| formula | symmetry | case | method | result | lab value |
|---|---|---|---|---|---|
| Al8PrTh3 | Pmmn, No. 59 | - | r2SCAN meta-GGA | incompressibility 83 GPa | - |
| Cu2Mg7O9 | I4/mmm, No. 139 | - | r²SCAN+U | enthalpy of formation -2.51 eV/atom | - |
| As3CsIn4Se2 | P42/mmc, No. 131 | - | r²SCAN+rVV10 | incompressibility 42 GPa | - |
| MoNbNi6(10-10) surface | P-6m2, No. 187 | spin polarisation off | r2SCAN meta-GGA | E_surf 2.29 J/m^2 | - |
| Ge3Se2Te | P3m1, No. 156 | - | r²SCAN+rVV10 | enthalpy of formation -0.13 eV/atom | - |
| Hf3N6Y2 | C2/m, No. 12 | - | HSE06 hybrid DFT | enthalpy of formation -1.75 eV/atom | - |
| YZn2 | Fd-3m, No. 227 | - | r2SCAN meta-GGA | enthalpy of formation -0.38 eV/atom | YZn2 (Imma): formation enthalpy = -143.8 kJ/mol (powder, 298 K, zinc vapour pressure by dew point) |
| Bi2CsK2O6Sc | P-3, No. 147 | - | r2SCAN meta-GGA | ρ 5.32 g/cm³; decomposition energy (negative if stable) 64 meV atom⁻¹; atomization energy per atom 4.26 eV/atom | - |
| F2Nb5S8 | R3m, No. 160 | - | r²SCAN+rVV10 | volume per atom 19.9 A^3/atom | - |
| RaSiN2 | Cmce | - | r²SCAN+D4 | enthalpy of formation -1.32 eV/atom | - |
| Hf2Lu2Si4W | Pnma, No. 62 | - | r2SCAN meta-GGA | mean formation energy of a set of vacancies 2.35 eV | - |
| Be8Ge15N32PbZn8 | P-4, No. 81 | - | B3LYP | enthalpy of formation -0.32 eV/atom | - |
| Cu3LuO6(001) surface | C2/m, No. 12 | - | r²SCAN+U+rVV10 | VBM depth below vacuum 7.19 eV | - |
| Mg2Sn5Se12 | P2/m | - | r²SCAN+rVV10 | volume per atom 25.9 A^3/atom | - |
| Br48Cu8MoTl23 | P1, No. 1 | - | r²SCAN+U+rVV10 | ρ 6.35 g/cm³; decomposition energy (negative if stable) 30 meV atom⁻¹ | - |
| ScSiTe | P-3m1 | - | r2SCAN meta-GGA | net magnetic moment μ 0.00 μB per atom | - |